Compound & Symmetry & System & Method & Remark & Result & lab value \\
\hline
HgZn$_{3}$S$_{4}$ (11-20) surface & P3m1, trigonal & 3.9 Å slab & r2SCAN+rVV10 & - & EA 3.56 eV & - \\
BaCF (010) surface & C2/m, monoclinic & 10.8 Å slab & PBEsol+D3 & - & EA 0.67 eV & - \\
RbTlIn$_{2}$I$_{4}$ & P2/m, monoclinic & - & HSE06 & doubtful & hole effective mass (harmonic mean over directions) 0.370 mₑ & - \\
NbRh & Pmma, orthorhombic & Ag$_{Rh}$ defect (site 1 of 2), substitution level 1/12 & HSE06 & - & average DOS within approximately ±0.4 eV of the Fermi level 0.692 states/eV per atom & - \\
BaSbO$_{2}$Cl & Cmcm, orthorhombic & - & HSE06 & - & formation enthalpy -2.17 eV per atom & - \\
inverse perovskite Sr$_{3}$NSb & - & - & LDA & - & bulk modulus B$_{0}$ 57 GPa & - \\
CoAgCu5 & I4mm & neutral Ag vacancy, 35-atom cell, from the pure elements & r²SCAN & doubtful: the cells may be in different spin or electronic states, so their differences needn't come from the stated change & defect formation enthalpy ΔH$_{f}$ -0.14 eV & - \\
Sn$_{2}$SiGe$_{2}$ & C2/m, monoclinic & - & PET-OMAD-S (machine-learned potential) & - & formation enthalpy 0.13 eV per atom & - \\
Sr4In2Ga & R-3m & (10-11) surface, 4.8 Å film & r2SCAN+D4 & - & workfunction 2.35 eV & - \\
InGaB$_{2}$As$_{4}$ (010) surface & P1, triclinic & 3.7 Å slab & r²SCAN & - & surface energy σ 0.46 J m-2 & - \\
RuIr2Co & Cm & - & PBEsol+DMFT & - & maximum long-time d-shell magnetic moment in the paramagnetic phase 0.570 μB; maximum equal-time d-shell moment 1.591 μB; quasiparticle mass enhancement 1.478 & - \\
β-Li3TaO4 & C2/c & V substituting for Ta, 1 in 4 & HSE06 & - & calculated largest energy gap near the Fermi level 4.343 eV; calculated highest occupied to lowest unoccupied eigenvalue gap 4.343 eV & undoped Li3TaO4 (C2/c): smallest direct gap 4.85 eV (diffuse reflectance) \\
Ga$_{4}$BP$_{4}$Sb & - & (11-20)-oriented slab, film thickness ~8 Å, plane indexed on the ordered lattice, As replacing the outermost P atoms & r²SCAN & - & calculated E$_{g}$ 0.68 eV & - \\
SrCaZn$_{2}$Cl$_{8}$ & I-4, tetragonal & - & PBEsol+D3(BJ) & - & Γ-point frequency of the computational cell's topmost phonon branch 305.1 cm^-1; mixing enthalpy with respect to I41/a SrZnCl$_{4}$ and I41/a CaZnCl$_{4}$ 3.086 meV per atom & - \\
ZrSSe & P2/m, monoclinic & 2D sheet, N = 3 layers & rVV10 & - & cleavage energy E$_{cl}$ 0.40 J m-2 & - \\
thortveitite-type Ca$_{2}$As$_{2}$O$_{7}$ & C2/m, monoclinic & - & r2SCAN-L & - & calculated E$_{g}$ 4.07 eV & - \\